Compound & Space group & Case & expt. & Method & Result \\
\hline
orthorhombic trilithium phosphate & Pnma & -1% biaxial strain in the (001) plane & unstrained Li3PO4 (Pnma): optical gap = 8.16 eV (single crystal, 293 K, optical absorption edge at K = 100 cm-1) & HSE06@PBE & computed band gap E_g 7.83 eV \\
trigonal PdAu6AgIn2 & P3m1 & - & - & SevenNet-l3i5 (machine-learned potential) & E_form -0.09 eV per atom \\
orthorhombic MgSnSiO5 & Amm2 & +0.8% uniaxial strain along [001] & - & rigid-ion Morse (force field) & atomic volume 11.4 Å^3/atom \\
rhombohedral Cd5SeTe4 & R3m & -1.2% biaxial strain in the (0001) plane & - & DFT (PBEsol) & hole conductivity effective mass (directional harmonic mean) 0.117 mₑ; elastic strain energy 2.492 meV per atom; avg. in-plane stress (+ = tension) -0.904 GPa \\